Computed values

B-doped wurtzite Al₀.₇₅Sc₀.₂₅N with B on 8.33% of cation sites, (0001) film at -2% biaxial strain, one quasi-random Al32Sc12B4N48 cell by LDA (remark: not checked against measurements) → unit-cell edge length a 3.123 Å, unit-cell edge c 5.005 Å
O-doped layered hexagonal AlN, held flat, with O on 12.5% of anion sites and 4.17% of cation sites vacant for compensation, stress-free, Al46N42O6 cell by LDA (remark: not checked against measurements) → unit-cell edge length a 3.276 Å, unit-cell edge c 4.080 Å
layered hexagonal (held flat) GaN with Sr on 8.33% of the cation sites and Zr on 8.33% of the cation sites, stress-free, one quasi-random Ga40Sr4Zr4N48 cell by PBEsol (remark: not checked against measurements) → unit-cell edge length a 3.425 Å, unit-cell edge c 4.740 Å
zinc blende Al0.75Sc0.25N with Si on 12.5% of the cation sites and compensating vacancies on 4.17% of the cation sites, stress-free, one quasi-random Al28Sc12Si6N48 cell by PBEsol (remark: not checked against measurements) → unit-cell edge length a 4.474 Å
Lu-doped wurtzite AlN with Lu on 33.3% of cation sites, (0001) film at +3% biaxial strain, one quasi-random Al32Lu16N48 cell by r2SCAN+rVV10 (remark: not checked against measurements) → unit-cell edge length a 3.411 Å, unit-cell edge c 4.932 Å
(Zn, Si)-codoped w-GaN with Zn on 12.5% and Si on 12.5% of cation sites, stress-free, one quasi-random Ga36Zn6Si6N48 cell by r2SCAN+rVV10 (remark: not checked against measurements) → unit-cell edge length a 3.155 Å, unit-cell edge c 5.143 Å
B-doped wurtzite Al₀.₆₇Sc₀.₃₃N with B on 8.33% of cation sites, (0001) film at +1% biaxial strain, one quasi-random Al28Sc16B4N48 cell by PBEsol (remark: not checked against measurements) → unit-cell edge length a 3.284 Å, unit-cell edge c 4.821 Å
rock salt AlN with Er on 33.3% of the cation sites, stress-free, one quasi-random Al32Er16N48 cell by LDA (remark: not checked against measurements) → unit-cell edge length a 4.353 Å
polar Pca2₁ ZrO₂ containing Ba on 3.12% of cation sites together with compensating O-site vacancies on 1.56% of O sites, (001) film at -3% biaxial strain, one quasi-random Zr31BaO63 cell by PBEsol (remark: not checked against measurements) → unit-cell edge length a 5.118 Å, cell length b 4.901 Å, unit-cell edge c 5.207 Å
(Zn, Zr)-codoped w-AlN with Zn on 16.7% and Zr on 16.7% of cation sites, (0001) film at -2% biaxial strain, one quasi-random Al32Zn8Zr8N48 cell by r2SCAN (remark: not checked against measurements) → unit-cell edge length a 3.161 Å, unit-cell edge c 5.159 Å
Ta4AlC3 (space group P63/mmc) by r2SCAN → lattice parameter along the a axis 3.124 Å, unit-cell edge length c 24.173 Å; vs experimental value: a = 3.112, c = 24.111 Å (293 K, diffraction)
wurtzite AlN with Zn on 25% of the cation sites and W on 8.33% of the cation sites, stress-free, one quasi-random Al32Zn12W4N48 cell by r2SCAN+rVV10 (remark: not checked against measurements) → unit-cell edge length a 3.172 Å, unit-cell edge c 5.077 Å